## α-quartz GeO2 (P3221), +1% biaxial strain in the (0001) plane
rigid-ion Morse (force field) results
V/N: 17.0 Å^3/atom
expt.: unstrained GeO2 (P3221): volume 13.53 Å³/atom (diffraction)

## rhombohedral BiNaH6 (R-3, rhombohedral), -1.5% (0001) biaxial strain
DFT-PBE results
remark: doubtful
density of states within about 0.2 eV of the Fermi energy: 0.067 states/eV per atom

## orthorhombic CdPbSeTe (Amm2, orthorhombic), external pressure of 8 GPa
DFT-r2SCAN results
density of states within about 0.2 eV of the Fermi energy: 0.105 states/eV per atom

## Zr2NbO6 (P-3m1)
SevenNet-0 (machine-learned potential) results
remark: without LO-TO splitting
highest-frequency Γ mode without LO–TO splitting: 467 1/cm

## trigonal ordered W0.5Mo0.5Al5 (P312, trigonal), external pressure of 8 GPa
DFT-r2SCAN results
V/N: 14.3 Å^3/atom

## monoclinic BiCuBr2I2 (P2/m, monoclinic), external pressure of 4.5 GPa
LDA+U results
remark: doubtful
harmonic average of the effective mass of holes over crystal directions: 0.623 mₑ

## Li3Ge (Fm-3m), on the lattice of In3Ge
DFT-PBEsol results
remark: doubtful
density of states within about 0.2 eV of the Fermi energy: 0.511 states/eV per atom

## tetragonal SnHfO4 (I4_1/a, tetragonal)
DFT-PBEsol results
theoretical minimum direct energy gap: 3.091 eV

## tetragonal Ni2PdCo2Fe5 (P4/mmm, tetragonal)
EAM (force field) results
remark: doubtful: it relaxed to a cell whose proportions differ from the given one's by over 8%
lowest optical phonon frequency at Γ (imaginary shown as negative): 79.44 1/cm

## C15 Ir2Sr, under uniaxial strain of -3.6% in the [111] direction
DFT-PBE results
unit-cell parameter a: 7.725 Å
crystallographic density D_x: 13.62 g/cc
average nearest-neighbor distance ⟨d_NN⟩: 2.837 Å
shortest Sr–neighbor distance in the first coordination shell: 3.138 Å
maximum first-shell Sr–neighbour separation r_max: 3.382 Å
mean ε_trans: 1.251 %
expt.: unstrained Ir2Sr (MgCu2 type, Fd-3m): a = 7.684 Å

## In2SeS (R3m)
PET-OMat-S+D3(BJ) (machine-learned potential) results
ΔE_f: -0.54 eV/atom

## ordered Cd0.5Zn0.5F2, two-dimensional crystal, +3.6% uniaxial strain along the shortest lattice vector
HSE06@PBE results
electron affinity: 4.31 eV